DFT results

formula  symmetry  theory  result  experiment
PdPt5  P4/mmm  GAM  DOS within ~0.2 eV of EF 1.977 states/eV per atom  -
Al2CuIr  Cmme  DFT (r2SCAN)  lattice parameter along the a axis 5.071 Å; cell parameter along the b axis 8.060 Å; c-axis lattice parameter 5.203 Å  a = 5.065 Å (X-ray powder diffraction, on the paper's own axes)